[DFT-PBEsol] Ga3PAsSb (#156): density ρ = 5.105 g/cm3, mean NN distance = 2.434 Å, lattice parameter a = 4.058 Å, c-axis lattice parameter = 9.966 Å, ⟨dNN⟩ (Ga site, 4-fold coordination) = 2.489 Å
[PBE+D3(BJ)] TaSnS2Se2 (#12): density ρ = 6.297 g/cm3, mean NN distance = 2.556 Å, lattice parameter a = 13.24 Å, unit cell dimension b = 3.564 Å, c-axis lattice parameter = 6.647 Å, conventional unit cell angle β = 118.7 deg
[DFT-PBEsol] GaVCGe (#156), at 4.5 GPa: density ρ = 5.885 g/cm3, mean NN distance = 2.080 Å, shortest C–neighbor distance in the first coordination shell = 1.744 Å
[DFT-PBE] Sn2GeSe3 (#164): density ρ = 5.840 g/cm3, mean NN distance = 2.938 Å, lattice parameter a = 4.176 Å, c-axis lattice parameter = 10.30 Å, ⟨dNN⟩ (Se site, 6-fold coordination) = 2.961 Å
[DFT-PBEsol] CdZnSeTe (#160): density ρ = 5.687 g/cm3, mean NN distance = 2.537 Å, lattice parameter a = 4.300 Å, c-axis lattice parameter = 21.02 Å, ⟨dNN⟩ (Cd site, 4-fold coordination) = 2.681 Å
[PBE+D3(BJ)] zinc-blende MoN: density ρ = 7.428 g/cm3, mean NN distance = 1.999 Å, lattice parameter a = 4.616 Å, minimum nearest-neighbour distance for Mo = 1.999 Å [experiment: MoN (hexagonal): density 9.2 g/cm³ (298 K)]
[DFT-PBE] B2 ZrCo (#221): density ρ = 7.648 g/cm3, mean NN distance = 2.767 Å, lattice parameter a = 3.195 Å, ⟨dNN⟩ (Co site, 8-fold coordination) = 2.767 Å [experiment: density 7.7 g/cm³, a = 3.197 Å (B2)]
[DFT-PBE] B-V2O5: density ρ = 4.041 g/cm3, mean NN distance = 1.703 Å, lattice parameter a = 11.97 Å, unit cell dimension b = 4.713 Å, c-axis lattice parameter = 5.446 Å, conventional unit cell angle β = 103.4 deg [experiment: a = 11.964, b = 4.699, c = 5.325 Å (powder, on the paper's own axes); V2O5 (Pmmn): density 3.357 g/cm³]
[DFT-PBE] rock-salt BaS (Fm-3m): density ρ = 4.239 g/cm3, mean NN distance = 3.213 Å, lattice parameter a = 6.426 Å, ⟨dNN⟩ (S site, 6-fold coordination) = 3.213 Å [experiment: density 4.3 g/cm³ (cubic, 293 K), a = 6.386 Å (rock salt)]
[DFT-PBEsol] NaCl-type SnP: density ρ = 5.929 g/cm3, mean NN distance = 2.757 Å, lattice parameter a = 5.514 Å, ⟨dNN⟩ (P site, 6-fold coordination) = 2.757 Å [experiment: density 5.86 g/cm³ (NaCl type, high-pressure phase quenched to ambient, powder X-ray diffraction), a = 5.536 Å (NaCl type, high-pressure phase quenched to ambient, powder X-ray diffraction)]
[DFT-r2SCAN] Nb3AlC2 (#194): density ρ = 6.795 g/cm3, mean NN distance = 2.305 Å, lattice parameter a = 3.115 Å, c-axis lattice parameter = 19.18 Å, average Nb-site bond length (first coordination sphere) = 2.207 Å
[DFT (LDA)] Zr4Si5P3 (#6): density ρ = 5.072 g/cm3, mean NN distance = 2.533 Å, lattice parameter a = 6.171 Å, unit cell dimension b = 3.505 Å, c-axis lattice parameter = 9.059 Å, conventional unit cell angle β = 91.66 deg
[DFT-PBEsol] LaSrAlTiO6 (F-43m): density ρ = 5.874 g/cm3, mean NN distance = 2.059 Å, lattice parameter a = 7.659 Å, ⟨dNN⟩ (Sr site, 12-fold coordination) = 2.708 Å
[DFT-PBE] willemite-II Si3N4, +3% uniaxial strain along [001]: density ρ = 3.379 g/cm3, mean NN distance = 1.758 Å, shortest N–neighbor distance in the first coordination shell = 1.757 Å, longest center-to-vertex distance in the N coordination polyhedron = 1.765 Å, mean transverse strain ε_trans = -1.024 % [experiment: unstrained Si3N4 (β, P63/m): density 3190 kg/m³ (theoretical pore-free density)]
[DFT-PBEsol] CdSiCSe (#156): density ρ = 4.913 g/cm3, mean NN distance = 2.051 Å, lattice parameter a = 3.735 Å, c-axis lattice parameter = 6.477 Å, ⟨dNN⟩ (Se site, 3-fold coordination) = 2.512 Å
[DFT-PBEsol] InBi (Fm-3m): density ρ = 9.014 g/cm3, mean NN distance = 3.101 Å, lattice parameter a = 6.202 Å, ⟨dNN⟩ (Bi site, 6-fold coordination) = 3.101 Å
[DFT-r2SCAN] In2CuSn3 (#194): density ρ = 7.072 g/cm3, mean NN distance = 2.835 Å, lattice parameter a = 4.392 Å, c-axis lattice parameter = 18.25 Å, ⟨dNN⟩ (In site, 8-fold coordination) = 3.103 Å
[DFT-PBE] CsInPb2F6 (#146): density ρ = 5.708 g/cm3, mean NN distance = 2.491 Å, lattice parameter a = 6.967 Å, ⟨dNN⟩ (In site, 6-fold coordination) = 2.854 Å
[r²SCAN+D3(BJ)] HfMoS4 (#8): density ρ = 5.709 g/cm3, mean NN distance = 2.444 Å, lattice parameter a = 12.23 Å, unit cell dimension b = 3.313 Å, c-axis lattice parameter = 5.865 Å, conventional unit cell angle β = 99.79 deg
[DFT-PBE] ZnTa2O6 (P42/mnm): density ρ = 8.145 g/cm3, mean NN distance = 2.009 Å, lattice parameter a = 4.800 Å, c-axis lattice parameter = 9.258 Å, ⟨dNN⟩ (Zn site, 6-fold coordination) = 2.146 Å
[rev-vdW-DF2] SnPO3 (C2/m): density ρ = 3.961 g/cm3, mean NN distance = 1.704 Å, lattice parameter a = 4.967 Å, unit cell dimension b = 12.57 Å, c-axis lattice parameter = 5.614 Å, conventional unit cell angle β = 109.0 deg
[DFT-PBE] MgCaF4 (#65): density ρ = 2.818 g/cm3, mean NN distance = 2.063 Å, lattice parameter a = 6.978 Å, unit cell dimension b = 7.127 Å, c-axis lattice parameter = 3.326 Å, ⟨dNN⟩ (Ca site, 6-fold coordination) = 2.260 Å
[DFT-PBEsol] cubic CsPbCl3 (Pm-3m): density ρ = 4.212 g/cm3, mean NN distance = 3.034 Å, lattice parameter a = 5.604 Å, ⟨dNN⟩ (Pb site, 6-fold coordination) = 2.802 Å [experiment: density 4.168 g/cm³ (cubic perovskite, 323 K, X-ray), a = 5.605 Å (perovskite, high-temperature form, above 47 C)]
[DFT-PBEsol] Co3Ta2Si4 (P-3m1): density ρ = 8.559 g/cm3, mean NN distance = 2.325 Å, lattice parameter a = 3.841 Å, c-axis lattice parameter = 9.886 Å, ⟨dNN⟩ (Ta site, 10-fold coordination) = 2.725 Å
[DFT-PBEsol] rock-salt VH (#225): density ρ = 5.819 g/cm3, mean NN distance = 1.950 Å, lattice parameter a = 3.900 Å, ⟨dNN⟩ (H site, 6-fold coordination) = 1.950 Å [experiment: VH (phase not stated): density 5.4 g/cm³]
[DFT-PBEsol] ordered Mg0.5Zn0.5O (#166): density ρ = 5.294 g/cm3, mean NN distance = 2.111 Å
[DFT-PBEsol] PdSi (#59): density ρ = 8.025 g/cm3, mean NN distance = 2.494 Å, lattice parameter a = 2.903 Å, unit cell dimension b = 4.520 Å, c-axis lattice parameter = 4.242 Å, ⟨dNN⟩ (Pd site, 7-fold coordination) = 2.596 Å [experiment: PdSi (Pnma): density 7.69 g/cm³]
[DFT-r2SCAN] NiCuAl2 (P4mm): density ρ = 5.765 g/cm3, mean NN distance = 2.455 Å, lattice parameter a = 3.124 Å, c-axis lattice parameter = 5.200 Å, ⟨dNN⟩ (Ni site, 12-fold coordination) = 2.643 Å
[DFT-PBEsol] Cd3Sc2O6 (#160): density ρ = 5.569 g/cm3, mean NN distance = 2.127 Å, lattice parameter a = 3.444 Å, c-axis lattice parameter = 45.55 Å, average Sc-site bond length (first coordination sphere) = 2.121 Å
[DFT-PBE] TiVO4 (#65): density ρ = 4.352 g/cm3, mean NN distance = 1.934 Å, lattice parameter a = 6.514 Å, unit cell dimension b = 6.573 Å, c-axis lattice parameter = 2.902 Å, ⟨dNN⟩ (V site, 6-fold coordination) = 1.938 Å
[DFT-r2SCAN] MgZnAl4O8 (#216): density ρ = 4.101 g/cm3, mean NN distance = 1.917 Å, lattice parameter a = 8.079 Å, ⟨dNN⟩ (Al site, 6-fold coordination) = 1.914 Å
[DFT-PBEsol] ordered Ta3Sn0.5Ge0.5 (#200), +1% biaxial strain in the (001) plane: density ρ = 14.96 g/cm3, mean NN distance = 2.657 Å, shortest Ge–neighbor distance in the first coordination shell = 2.888 Å, longest center-to-vertex distance in the Ge coordination polyhedron = 2.920 Å, strain component in the direction normal to (001) = -0.855 %